Simulation summary

Compound  Space group  System  experiment  Theory  Result
rhombohedral SrCu4Ag intermetallic  R3m  -  -  PBEsol+D3(BJ)  formation energy from the elements 0.09 eV/atom
BaZnO2  P3121  -2% uniaxial strain along [1-100]  -  HSE06 hybrid DFT  calculated minimum vertical band gap 3.956 eV; total energy per atom referenced to zero strain 1.984 meV per atom; uniaxial stress (tension positive) -1.877 GPa
tetragonal BaCaSb (barium calcium antimonide)  P4/nmm  -  -  GGA-PBEsol  stiffness matrix element C44 1.37 GPa; direction-averaged Drude plasma frequency 2.316 eV; bare in-plane plasma frequency ωp,ab 1.756 eV; ωp ∥ c 3.150 eV; direction-averaged ρλ 19.05 10⁻¹⁶ Ω m²; in-plane ρ0 × λ (⊥ c) 29.87 10⁻¹⁶ Ω m²
NbAl  Fd-3m  -  -  r2SCAN meta-GGA  mass per unit volume 5.966 g/cc; mean nearest-neighbour (NN) spacing 2.788 Å; length of lattice vector a 6.439 Å; average Nb-site bond length (8 nearest neighbors) 2.788 Å
chalcopyrite AgInSe2  I-42d  +1% biaxial strain in the (110) plane  unstrained AgInSe2 (chalcopyrite, I-42d): band gap 1.23 eV (100 K, optical absorption)  HSE06 hybrid DFT  calculated minimum vertical band gap 0.950 eV; total energy per atom referenced to zero strain 1.312 meV per atom; average in-plane stress (tensile positive) 0.741 GPa
rhombohedral Zr2Pt3In2 intermetallic  R-3m  -  -  r2SCAN meta-GGA  mass per unit volume 11.78 g/cc; mean nearest-neighbour (NN) spacing 2.799 Å; length of lattice vector a 4.662 Å; c 22.41 Å; mean first-shell distance ⟨R⟩ for the Pt site 2.971 Å
FeNi2Ge  Fm-3m  -  -  HSEsol  lowest zone-centre optic mode frequency (negative when imaginary) 162.6 1/cm
orthorhombic Sr3Ga2SnGe (strontium gallium tin germanide)  Imm2  -  -  HSE06 hybrid DFT  elastic-constant Debye temperature TD 269.7 K
CuHg2AlS4  I-4  -  -  HSE06 hybrid DFT  lowest zone-centre optic mode frequency (negative when imaginary) 39.96 1/cm
tetragonal Ag2MnSnSe4 (silver manganese tin selenide)  I-42m  -  -  GGA-PBEsol  lowest zone-centre optic mode frequency (negative when imaginary) 33.51 1/cm
fluorite-type lutetium dihydride  Fm-3m  -  -  r2SCAN meta-GGA  density of electronic states g(E) within roughly 0.2 eV on either side of the Fermi level 0.181 states/eV per atom; mean magnitude of the group velocity on the Fermi surface 7.692 10⁵ m/s; direction-averaged Drude plasma frequency 5.261 eV; direction-averaged ρλ 13.94 10⁻¹⁶ Ω m²
W6ZnSi  Pm-3  -  -  r2SCAN meta-GGA  density of electronic states g(E) within roughly 0.2 eV on either side of the Fermi level 0.357 states/eV per atom